Simulation summary

Q: What does GAM give for BaZn2O3 in Immm?
A: The bulk modulus is 101 GPa.

Q: What does rev-vdW-DF2 give for Sc8Se6TeS5 in P2/m (remark: doubtful)?
A: The mean electron effective mass is 0.63 electron masses.

Task: estimate the optPBE-vdW result for the (100) surface of Cd4ZnSeTe4 in I-4m2 (9.0 Å film).
Answer: ionization potential 5.45 eV

Task: estimate the DFT-r2SCAN result for a (010)-oriented surface of TaW2Mo in Immm (t_film = 4.5 Å).
Answer: work function 4.57 eV

Task: estimate the DFT-r2SCAN result for the point defect Fe(Pd) (site 2 of 2) in TiAl3-type Pd3In in I4/mmm (1 in every 24 substituted).
Answer: density of states within about 0.4 eV of the Fermi level 0.455 states/eV per atom, spin polarisation near the Fermi level -16.10 %, net spin moment of the cell 3.609 μB and largest spin moment on one atom 3.292 μB

Q: What does GW (G₀W₀@PBE) give for WMoS3Te in Pm?
A: The calculated smallest direct gap is 1.655 eV.

Q: What does DFT-PBEsol give for the neutral point defect V(Ca) in CaPd7 in Fm-3m (periodic cell with 32 atoms)?
A: The density of states within about 0.4 eV of the Fermi level is 1.232 states/eV per atom.

Q: What does DFT-r2SCAN give for the (111) surface of Sr2Ca6Ir in Fm-3m (13.0 Å film)?
A: The mean distance to the nearest neighbour is 3.032 Å, the distance between the film's outermost nuclei is 9.832 Å and the shortest distance between two atoms is 2.730 Å.

Task: estimate the DFT (LDA) result for the neutral point defect v(Zr) in HfZrV4 in F-43m (relative to the pure elements, supercell of 24 atoms) (remark: doubtful: it includes the strain energy of another functional's geometry).
Answer: formation energy 4.04 eV

Task: estimate the HISS result for a (101)-oriented surface of AuGaSe2 in I-42m (t_film = 10.3 Å) (remark: doubtful: it includes the strain energy of another functional's geometry).
Answer: surface energy 0.25 J/m²

Task: estimate the SG4 result for a (10-10)-oriented surface of Mo2CoNi2Si4 in P-3m1 (t_film = 13.0 Å).
Answer: density of states within about 0.2 eV of the Fermi level 0.767 states/eV per atom

Experiment gives undoped La4Ti3O12 (R-3) a band gap of 3.95 eV (powder, diffuse reflectance onset).
Task: estimate the DFT-HSE06 result for the point defect Sn(La) (6-fold site) in La4Ti3O12 in R-3 (1 in every 8 substituted).
Answer: calculated widest gap near the Fermi level 2.187 eV, calculated gap between filled and empty levels 1.244 eV, net spin moment of the cell 1 μB and largest spin moment on one atom 0.247 μB

Task: estimate the DFT-PBEsol result for a neutral Ga-on-Pt antisite (11-fold site) in Pt5GaP in P4/mmm (28-atom cell, from the pure elements).
Answer: formation energy 0.64 eV

Task: estimate the DFT-r2SCAN result for the point defect Au(Mo) in vanadyl molybdate in P4/n (1 in every 4 substituted).
Answer: density of states within about 0.4 eV of the Fermi level 0.042 states/eV per atom, spin polarisation near the Fermi level -2.73 %, net spin moment of the cell 1 μB and largest spin moment on one atom 0.524 μB

Q: What does DFT-HSE06 give for a (010)-oriented surface of Ti3Mo5 in C2/m (t_film = 11.2 Å)?
A: The work function is 4.66 eV.

Q: What does r²SCAN+D4 give for an ultrathin sheet of Bi2Se2Te in R3m (2-layer) (remark: doubtful)?
A: The ionization potential is 5.13 eV.

Q: What does DFT-HSE06 give for a neutral Na vacancy (site 2 of 2) in Na3InCl6 in P-31c (40-atom cell)?
A: The calculated widest gap near the Fermi level is 5.139 eV, the calculated gap between filled and empty levels is 0.000 eV, the net spin moment of the cell is 1 μB and the largest spin moment on one atom is 0.078 μB.

Q: What does DFT-HSE06 give for the point defect Ti(Y) in YNi3Zn2 in Cmmm (1 in every 6 substituted)?
A: The density of states within about 0.4 eV of the Fermi level is 0.450 states/eV per atom.

Q: What does DFT-r2SCAN give for a (11-20)-oriented surface of SnHgS2 in P-3m1 (t_film = 10.9 Å)?
A: The work function is 4.61 eV.

Task: estimate the DFT-r2SCAN result for the point defect Nb(Sb) in famatinite Cu3SbS4 in I-42m (1 in every 4 substituted) (remark: doubtful: the average over energy may be far from the value at the Fermi level itself, and can even change the other way).
Answer: density of states within about 0.4 eV of the Fermi level 0.241 states/eV per atom

Task: estimate the SOGGA result for Nb substituting for Hf in Hf2Ge in I4/mcm (1 in 16).
Answer: density of states within about 0.4 eV of the Fermi level 0.430 states/eV per atom

Task: estimate the DFT (LDA) result for the point defect Pb(Sb) in Zr6VSb2 in P31m (1 in every 6 substituted).
Answer: density of states within about 0.4 eV of the Fermi level 0.915 states/eV per atom

Task: estimate the HISS result for a (010)-oriented surface of Rb2CuTaSe4 in Fddd (t_film = 13.8 Å).
Answer: calculated band gap 2.72 eV

Task: estimate the SevenNet-0 (machine-learned potential) result for a neutral Ge vacancy in Ti3Mo3Ge2Si in P31m (27-atom cell, from the pure elements).
Answer: formation energy 2.69 eV